Experimentally, unstrained Ni (Fm-3m) has a volume of 10.94 Å³/atom (diffraction).
Q: What does DFT-r2SCAN give for hcp Ni in P63/mmc (-2% biaxial strain in the (10-10) plane)?
A: The volume is 10.3 Å³/atom.

Task: estimate the DFT-PBEsol result for Sc₄Ir₃Pd in Cmmm, no. 65.
Answer: ΔE_f -0.99 eV per atom

Task: estimate the mBJ result for K₂Fe₂AlGaH₁₂ in C2, no. 5 (biaxial ε_∥ = -1.5%, (001) plane).
Answer: conduction-band effective mass 1.73 m0

Task: estimate the DFT-r2SCAN result for Cr3Co in Pm-3n (-1.6% uniaxial strain along [001]).
Answer: DOS near E_F (about ±0.2 eV) 0.830 states/eV per atom, spin polarisation near the Fermi level 5.06 % and highest spin moment of any atom 1.453 μ_B

Task: estimate the DFT-PBEsol result for KIn₃P₂Te₂ in P-4m2, no. 115.
Answer: volume 32.8 Å³/atom

Task: estimate the rev-vdW-DF2 result for Mn2SnGe in I4mm (+3% biaxial strain in the (001) plane).
Answer: DOS near E_F (about ±0.2 eV) 0.887 states/eV per atom and mean magnitude of the group velocity on the Fermi surface 1.313 10⁵ m/s

Experimentally, C4H10O (P1) has a volume of 7.99 Å³/atom (110 K, diffraction).
Task: estimate the rVV10 result for C₄H₁₀O in P1, no. 1 (remark: doubtful).
Answer: volume 7.4 Å³/atom

Q: What does DFT-r2SCAN give for BaLiPt in P4/nmm, no. 129?
A: The theoretical E_g is 0.00 eV.

Q: What does DFT-r2SCAN give for Mo₂S₃ in P2₁/m, no. 11 (+1.5% axial strain in the [010] direction)?
A: The DOS near E_F (about ±0.2 eV) is 0.417 states/eV per atom.

Task: estimate the DFT-HSE06 result for Co4PtPd2Ni3 in P4mm (at 20 GPa) (remark: doubtful: the run may have ended in a false, metastable or unconverged electronic or spin state).
Answer: magnetic moment per atom 1.08 μ_B/atom

Task: estimate the PBEsol+DMFT result for TiIn₂AlO₆ in R3, no. 146 (+2% (0001) biaxial strain, out-of-plane dimension fixed).
Answer: long-time d-shell moment in the paramagnet (maximum over sites) 0.958 μ_B and largest unscreened (instantaneous) d-shell local moment 1.331 μ_B

Q: What does TPSS give for Pt3Co5Pd2 in P3m1?
A: The magnetic moment per atom is 1.10 μ_B/atom.